Cu7 Ni2 (Immm) by r2SCAN meta-GGA (remark: without LO-TO splitting) -> highest phonon wavenumber at q = 0 (without LO–TO splitting) 270 cm-1
Cd1 F2, 2D slab by GGA-PBEsol -> theoretical minimum direct band gap 3.819 eV
HfPd6Ge6 (P6/mmm) by PET-OMat-S (machine-learned potential) -> atomic volume 16.8 Å³/atom
Cr3 Ni2 O8 (Cmc2_1) by r2SCAN meta-GGA -> magnetic moment per atom 0.15 Bohr magnetons per atom
MgZrSi2O7 (C2) by DD-r²SCANH -> theoretical minimum direct band gap 7.960 eV
Cd2Hg2ZnSe3S2 (Cm), -1% biaxial strain in the (100) plane by r2SCAN meta-GGA -> atomic volume 26.1 Å³/atom
Fe2Te3 (R-3) by HSE06 hybrid DFT -> N(E) within ~0.2 eV of EF 0.306 states/eV per atom, spin polarisation of the electronic states near the Fermi level 33.81 %, maximum local spin moment 2.839 μB
C5 Hf1 Si3 Ta1 (Cm) by SevenNet-l3i5 (machine-learned potential) -> K0 168 GPa
Cr3Si-type Nb3Al, -1.5% uniaxial strain along [001] by rVV10 -> theoretical energy band gap 0.00 eV; vs measured: unstrained Nb3Al (Pm-3n): band gap = 0 eV (a metal, no gap)
Cl1 P1 Se1 (P2_1/m), on the lattice of AsSeCl by rev-vdW-DF2 -> avg. NN distance rNN 2.459 Å, mean P-site bond distance (CN = 6) 2.639 Å
Au1 Ni4 Ru1 Si6 (Pmm2) by optB88-vdW -> atomic volume 13.0 Å³/atom
Au5 P2 Y2 (P4/mmm) by TM -> N(E) within ~0.2 eV of EF 0.450 states/eV per atom
Mn2 N1 Sb1 (P-6m2) by SevenNet-0 (machine-learned potential) (remark: not the ground state; without LO-TO splitting) -> highest phonon wavenumber at q = 0 (without LO–TO splitting) 280 cm-1
Bi1 S4 Tl2 Y1 (P2/m) by mBJ -> hole eff. mass (directional harmonic avg.) 0.528 m₀
C2 N2 S2 Se1 (Pnma), +3.6% biaxial strain in the (001) plane by MACE-MPA-0+D3(BJ) (machine-learned potential) -> strain energy per atom 3.851 meV/atom, half-trace of the in-plane stress tensor (compression negative) 0.834 GPa
Fe1 Os1 Se6 Sr1 (P-31m) by mBEEF (remark: not the ground state; doubtful: it includes the strain energy of another functional's geometry) -> enthalpy of formation -0.35 eV atom⁻¹